{"compound": "Pd₂Ti", "space_group": "#139", "system": "(0 0 1) face, 8.6 Å thick film", "method": "EAM (force field)", "surface energy γ [J m-2]": 1.62}
{"compound": "CdZnGe2O6", "space_group": "C2/c", "method": "r²SCAN", "CBM effective mass [m₀]": 0.30}
{"compound": "GePt₄Si", "space_group": "#123", "system": "neutral vacancy on the Si sublattice, periodic cell with 24 atoms", "method": "HSE06", "electronic DOS in a window of about ±0.4 eV centered on the Fermi energy [states/eV per atom]": 0.278}
{"compound": "Cu₂SbTe₃", "space_group": "#9", "method": "r²SCAN", "cell parameter a [Å]": 7.035, "unit-cell edge length b [Å]": 14.57, "c-axis lattice parameter [Å]": 7.090, "crystal density [g cm⁻³]": 6.064, "nearest-neighbor distance averaged over all atoms [Å]": 2.595, "cell angle beta (conventional cell) [degrees]": 107.9}
{"compound": "chalcopyrite AgGaSe2", "space_group": "I-42d", "method": "r²SCAN", "Voigt–Reuss–Hill shear modulus [GPa]": 17.64, "aggregate Young's modulus Y (VRH) [GPa]": 48.08, "elastic modulus C11 [GPa]": 77.69, "elastic modulus C12 [GPa]": 49.91, "elastic modulus C13 [GPa]": 50.50, "elastic modulus C33 [GPa]": 68.00, "lab value": "C11 80.1 GPa (inelastic neutron scattering), C12 51.6 GPa (inelastic neutron scattering), C13 52.6 GPa (inelastic neutron scattering), C33 70.7 GPa (inelastic neutron scattering)"}
{"compound": "Mg₂S₇SeZn₆", "space_group": "#8", "method": "vdW-DF-C09", "computed width of the largest electronic gap close to E_F [eV]": 2.152, "computed energy gap between occupied and unoccupied states [eV]": 2.152}
{"compound": "LaTe₄Tl₅", "space_group": "#12", "method": "N12", "orientationally averaged effective hole mass (harmonic average) [m₀]": 0.551}
{"compound": "Fe₂Pt", "space_group": "#227", "system": "neutral Fe antisite on the Pt site, periodic cell with 24 atoms", "method": "r²SCAN", "electronic DOS in a window of about ±0.4 eV centered on the Fermi energy [states/eV per atom]": 0.576, "spin polarisation in the vicinity of the Fermi level [%]": -55.31, "total magnetic moment per cell [μB]": 49.92, "maximum local spin moment [μB]": 3.141}
{"compound": "BiCuZn", "system": "ultrathin sheet", "method": "LDA", "remark": "doubtful", "electronic DOS in a window of about ±0.4 eV centered on the Fermi energy [states/eV per atom]": 0.267}
{"compound": "Fe₄Ge₂Hf", "space_group": "#136", "system": "(1 0 0) face, 6.9 Å thick film", "method": "SevenNet-l3i5 (machine-learned potential)", "surface energy γ [J m-2]": 1.37}
{"compound": "rock-salt indium arsenide", "system": "Sc atom occupying an In lattice site, site fraction 1/16", "method": "r²SCAN+SOC", "electronic DOS in a window of about ±0.4 eV centered on the Fermi energy [states/eV per atom]": 0.488}
{"compound": "hcp Mg", "space_group": "P63/mmc", "system": "Sn substituting for Mg, 1 in 36", "method": "SevenNet-0 (machine-learned potential)", "energy of substitution [eV]": -0.37}
{"compound": "SrTa₂O₆ (strontium metatantalate)", "space_group": "#123", "system": "Hf atom occupying a Ta lattice site, site fraction 1/8", "method": "PBEsol", "energy of substitution [eV]": 0.83}
{"compound": "AgNbS₄Ta", "space_group": "#156", "system": "ultrathin sheet, 2 monolayers", "method": "HSE06+D3(BJ)", "remark": "doubtful", "work function φ [eV]": 6.03}
{"compound": "Al₂SSeTe", "space_group": "#9", "method": "PBEsol", "remark": "doubtful", "orientationally averaged effective hole mass (harmonic average) [m₀]": 1.788}
{"compound": "Cs₂H₆NaSc", "space_group": "#225", "method": "PBEsol", "orientationally averaged effective hole mass (harmonic average) [m₀]": 1.010, "Voigt–Reuss–Hill shear modulus [GPa]": 14.65, "aggregate Young's modulus Y (VRH) [GPa]": 35.55, "elastic modulus C11 [GPa]": 33.49, "elastic modulus C12 [GPa]": 14.26}
{"compound": "beta-strontium cyanamide", "system": "(112̄0) face, 7.9 Å thick film", "method": "CHGNet 0.3.0 (machine-learned potential)", "surface energy γ [J m-2]": 0.39}
{"compound": "MgPb2S2Se", "space_group": "P-3m1", "system": "(11-20) surface, 8.1 Å film", "method": "r²SCAN+rVV10", "surface energy γ [J m-2]": 0.44}
{"compound": "Hf₂S₄SeTaTe", "space_group": "#8", "method": "MS0", "remark": "doubtful: it includes the strain energy of another functional's geometry", "formation enthalpy [eV/atom]": -1.11}
{"compound": "Cd₂HgMg₂Te₅", "space_group": "#44", "system": "(1 0 0) face, 4.6 Å thick film", "method": "PET-MAD-S 1.6 (machine-learned potential)", "surface energy γ [J m-2]": 0.26}
{"compound": "Pt (platinum)", "method": "rev-vdW-DF2", "electronic DOS in a window of about ±0.4 eV centered on the Fermi energy [states/eV per atom]": 1.540}
{"compound": "BeGeLiNaSe₄", "space_group": "#82", "method": "PBEsol", "elastic modulus C33 [GPa]": 33.15, "elastic modulus C44 [GPa]": 21.31, "highest Γ-point phonon frequency of the simulation cell [1/cm]": 486.8, "ν_VRH": 0.333, "longitudinal wave velocity of the polycrystalline aggregate [km s⁻¹]": 3.730, "transverse elastic wave velocity in the polycrystal [km s⁻¹]": 1.866}
{"compound": "BaGaNiPd", "space_group": "#160", "system": "(112̄0) face, 6.4 Å thick film", "method": "MGGAC", "work function φ [eV]": 3.03}
{"compound": "AgAlS₂ (silver aluminum sulfide)", "space_group": "#156", "system": "Sb atom occupying an Al lattice site, site fraction 1/9", "method": "LDA", "remark": "doubtful: it includes the strain energy of another functional's geometry", "energy of substitution [eV]": 2.60}
{"compound": "MgZr2Pt", "system": "(110) film, about 12 Å thick, with Cd for the outermost Mg", "method": "PBEsol", "nearest-neighbor distance averaged over all atoms [Å]": 2.811, "height difference Δz between the highest and lowest atoms [Å]": 9.526, "minimum distance d_min from a substitution site to any atom in the rest of the slab [Å]": 2.907}
{"compound": "F₆SrZn₂", "space_group": "#162", "system": "neutral vacancy on the F sublattice, 27 atoms per supercell, pure elements as reference", "method": "LDA", "remark": "doubtful: a missing or small moment may come from starting with too little spin, or none", "defect formation enthalpy ΔH_f [eV]": 6.09}
{"compound": "InAsF6", "space_group": "R-3", "system": "(11-20) surface, 15.2 Å film", "method": "HISS+SOC", "CBM depth below vacuum [eV]": 3.22}
{"compound": "As₂AuIn", "space_group": "#12", "system": "(0 1 0) face, 7.4 Å thick film", "method": "HISS", "computed E_g [eV]": 0.00}
{"compound": "As₂BaMgSr", "space_group": "#36", "method": "N12-SX", "computed smallest direct gap [eV]": 1.718}
{"compound": "MgO₆Si₂Sn", "system": "ultrathin sheet", "method": "HSEsol", "remark": "doubtful", "ionisation energy [eV]": 5.32}
{"compound": "Sr2CuP2O8", "space_group": "C2/m", "system": "As substituting for P, 1 in 4", "method": "HSE06", "remark": "not the ground state; doubtful", "computed width of the largest electronic gap close to E_F [eV]": 3.677}
{"compound": "Ag₂BaGa₄Pd", "space_group": "#166", "system": "(101̄0) face, 3.8 Å thick film", "method": "r²SCAN", "work function φ [eV]": 3.83}